First-principles data

crystal & symmetry & system & theory & remark & calculated electronic band gap [eV] & experiment \\
\hline
Fe$_{2}$B$_{2}$O$_{5}$ & P$\bar{1}$ & - & HSE06+D3 & D3 may have made this false & 3.5 & band gap 3.6 eV (absorption edge from diffuse reflectance) \\
In$_{2}$BP$_{3}$O$_{12}$ & P6$_{3}$/m & at the r2SCAN geometry & PBE0 & - & 6.8 & - \\
alpha-MoO3 & Pnma & - & rev-vdW-DF2 & - & 1.8 & band gap 3.03 eV (orthorhombic, powder, UV-vis diffuse reflectance) \\
Cs$_{3}$Nb$_{2}$AsSe$_{11}$ & Cc & after r2SCAN+rVV10 structural relaxation & G0W0@PBE & - & 2.2 & - \\
TlAsSe2 & P2_1/c & r2SCAN+rVV10 optimized structure & G0W0@HSE06 & - & 1.8 & - \\
CsErZnTe$_{3}$ & Cmcm & after r2SCAN+rVV10 structural relaxation & r2SCAN0 & 4f levels left out & 3.0 & band gap 2.12 eV (approximate value) \\
alpha-GeTe & R3m & - & revTPSS & - & 0.5 & optical gap 0.8 eV (crystalline, approximate absorption edge, probably Burstein-shifted above the true gap) \\
Ni$_{2}$Mo$_{3}$O$_{8}$ & P6$_{3}$mc & r2SCAN+U relaxed structure & HISS & - & 3.4 & band gap 1.7 eV (polar hexagonal A2Mo3O8 (kamiokite type), single crystal, optical transmittance) \\
Ni$_{3}$TeO$_{6}$ & R3 & - & HSE06+D3 & D3 may have made this false & 3.6 & band gap 2.6 eV (single crystal, optical transmittance) \\
Na$_{2}$ZnGe$_{2}$Se$_{6}$ & I4/mcm & after r2SCAN+rVV10 structural relaxation & r2SCANh & - & 2.2 & Na2ZnGe2Se6 (tetragonal): band gap 2.36 eV \\
RbCu$_{2}$VS$_{4}$ & Ama2 & at the r2SCAN geometry & HISS & - & 2.5 & band gap 1.45 eV (optical measurement) \\
PbBiO2Cl & Cmcm & - & r2SCAN, corrected for spin-orbit coupling & - & 2.4 & optical gap 2.45 eV (at an unstated temperature, by diffuse reflectance, on a powder) \\
monoclinic Ba$_{2}$TiO$_{4}$ & - & - & HSE06+D3 & - & 5.9 & - \\
AlO(OH) & Pmn2$_{1}$ & - & HSEsol & - & 8.1 & - \\
monoclinic double perovskite Sr$_{2}$InNbO$_{6}$ & - & - & PBE+D3 & - & 3.6 & - \\
Mg3Al2Si3O12 & Ia-3d & on the r2SCAN structure & an optimally tuned hybrid & - & 8.9 & band gap 8.7 eV (pyrope, 300 K, normal-incidence specular reflectance) \\
xenotime-type LuPO$_{4}$ & - & - & HSEsol & - & 8.1 & band gap 8.27 eV (approximate) \\
RbSc(SeO3)2 & P63mc & on the r2SCAN structure & QSGW & - & 8.6 & optical gap 4.9 eV (298 K, UV-vis diffuse reflectance) \\
Zn$_{2}$PN$_{3}$ & Cmc2$_{1}$ & at the r2SCAN geometry & DD-RSH-CAM with spin-orbit coupling & - & 4.8 & band gap 3.7 eV (powder, diffuse reflectance) \\
K$_{2}$EuSiSe$_{5}$ & P2$_{1}$/c & - & DFT (r2SCAN) & - & 0.4 & band gap 2.0 eV (monoclinic) \\
Sn$_{2}$P$_{2}$Se$_{6}$ & P2$_{1}$/c & - & DFT (PBEsol) & - & 1.1 & band gap 1.73 eV (single crystal) \\
Pb4(BO3)2(SO4) & P21/c & on the r2SCAN structure & DD-r2SCANH with spin-orbit coupling & - & 5.0 & band gap 4.03 eV (monoclinic) \\
CuBa2TeO6 & C2/m & r2SCAN-optimized structure & B3LYP & - & 3.4 & - \\
orthorhombic perovskite SmScO$_{3}$ & - & - & revPBE & 4f levels left out & 4.4 & SmScO3 (Pnma): optical gap 5.55 eV (from extrapolating the direct absorption edge, at an unstated temperature, by spectroscopic ellipsometry, on a film) \\
CsErZnSe$_{3}$ & Cmcm & after r2SCAN+rVV10 structural relaxation & DD-r2SCANH & 4f levels left out & 3.7 & optical gap 2.56 eV (for the face normal to the 10.9 Å axis, at an unstated temperature, by optical absorption, on a single crystal) \\
bowieite (Rh$_{2}$S$_{3}$) & - & - & HSE06+D3 & - & 1.2 & band gap 0.8 eV (300 K, thermal activation) \\
rocksalt TmTe & - & 4f in valence, r2SCAN+U-relaxed structure & CAM-B3LYP & - & 3.5 & band gap 0.35 eV \\
brown phase BaNd$_{2}$CuO$_{5}$ & - & - & PBE0 & 4f levels left out & 4.4 & - \\
IrSb$_{3}$ & Im$\bar{3}$ & - & HSE06, corrected for spin-orbit coupling & - & 0.8 & - \\
spinel CoCr2O4 & Fd-3m & - & optB86b-vdW & - & 0.4 & band gap 2.5 eV (single crystal, 10 K, optical conductivity onset from reflectivity) \\
GdAs & Fm$\bar{3}$m & - & AM05 & - & 0.0 & - \\
Ir$_{2}$S$_{3}$ & Pbcn & - & PBE+D3 & - & 0.8 & - \\